Simulation summary

When YAlO3 (Pnma) is measured, the thermal conductivity is 11 W/(m K) (orthorhombic, single crystal, 300 K, undoped). At the Boltzmann equation in r²SCAN level, YAlO3 (Pnma) (temperature: 300) shows a mean phonon thermal conductivity at room temperature calculated with the r2SCAN functional of 11.4 W/m·K, a smallest eigenvalue of the κ_L tensor at room temperature (r2SCAN-BTE) of 9.91 W/m·K, a ratio of κ_L in the most conductive direction to that in the least conductive at room temperature (Boltzmann transport, r²SCAN) of 1.27, a mean fractional phonon linewidth at room temperature from r²SCAN Boltzmann transport calculations of 1.5 % and a fraction of the phonon thermal conductivity carried by interband tunneling at room temperature (r2SCAN BTE) of 5 %.

At the Boltzmann equation in r²SCAN level, Li2HfF6 (P-31m) (temperature: 300) shows a mean phonon thermal conductivity at room temperature calculated with the r2SCAN functional of 3.3 W/m·K, a smallest eigenvalue of the κ_L tensor at room temperature (r2SCAN-BTE) of 3.01 W/m·K, a ratio of κ_L in the most conductive direction to that in the least conductive at room temperature (Boltzmann transport, r²SCAN) of 1.25, a mean fractional phonon linewidth at room temperature from r²SCAN Boltzmann transport calculations of 5.1 % and a fraction of the phonon thermal conductivity carried by interband tunneling at room temperature (r2SCAN BTE) of 12 %.

According to Boltzmann equation in r²SCAN, SnCaCs2O4 (P21/m, monoclinic) (temperature: 300) has a mean phonon thermal conductivity at room temperature calculated with the r2SCAN functional of 1.16 W/m·K, a smallest eigenvalue of the κ_L tensor at room temperature (r2SCAN-BTE) of 0.92 W/m·K, a ratio of κ_L in the most conductive direction to that in the least conductive at room temperature (Boltzmann transport, r²SCAN) of 1.41, a mean fractional phonon linewidth at room temperature from r²SCAN Boltzmann transport calculations of 4.7 % and a fraction of the phonon thermal conductivity carried by interband tunneling at room temperature (r2SCAN BTE) of 23 %.

At the Boltzmann equation in r²SCAN level, SrBeF4 (P21/c) (temperature: 300) shows a mean phonon thermal conductivity at room temperature calculated with the r2SCAN functional of 1.25 W/m·K, a smallest eigenvalue of the κ_L tensor at room temperature (r2SCAN-BTE) of 1.21 W/m·K, a ratio of κ_L in the most conductive direction to that in the least conductive at room temperature (Boltzmann transport, r²SCAN) of 1.08, a mean fractional phonon linewidth at room temperature from r²SCAN Boltzmann transport calculations of 5.8 % and a fraction of the phonon thermal conductivity carried by interband tunneling at room temperature (r2SCAN BTE) of 38 %.

Experiment gives Sr2TiO4 (I4/mmm) a thermal conductivity of 2.9 W/(m K) (film, 200 nm, along c, 295 K, time-domain thermoreflectance). According to Boltzmann equation in r²SCAN, Ruddlesden-Popper Sr2TiO4 (I4/mmm) has a mean phonon thermal conductivity at room temperature calculated with the r2SCAN functional of 6 W/m·K.

According to Boltzmann equation in r²SCAN, LaAsO4 (I41/a) (temperature: 300) has a mean phonon thermal conductivity at room temperature calculated with the r2SCAN functional of 6.3 W/m·K.

According to Boltzmann equation in r²SCAN, CrMgO4 (Cmcm, orthorhombic) (temperature: 300) has a mean phonon thermal conductivity at room temperature calculated with the r2SCAN functional of 9.8 W/m·K.

According to Boltzmann equation in r²SCAN, RbYTe2O6 (P21/c, monoclinic) (temperature: 300) has a mean phonon thermal conductivity at room temperature calculated with the r2SCAN functional of 0.83 W/m·K.

According to Boltzmann equation in r²SCAN, TiRuTe (F-43m) (temperature: 300) has a mean phonon thermal conductivity at room temperature calculated with the r2SCAN functional of 19.5 W/m·K.

At the Boltzmann equation in r²SCAN level, alpha-OsP4 (P21/c, monoclinic) (temperature: 300) shows a mean phonon thermal conductivity at room temperature calculated with the r2SCAN functional of 21.4 W/m·K, a smallest eigenvalue of the κ_L tensor at room temperature (r2SCAN-BTE) of 18.84 W/m·K, a ratio of κ_L in the most conductive direction to that in the least conductive at room temperature (Boltzmann transport, r²SCAN) of 1.35, a mean fractional phonon linewidth at room temperature from r²SCAN Boltzmann transport calculations of 0.5 % and a fraction of the phonon thermal conductivity carried by interband tunneling at room temperature (r2SCAN BTE) of 0.0 %.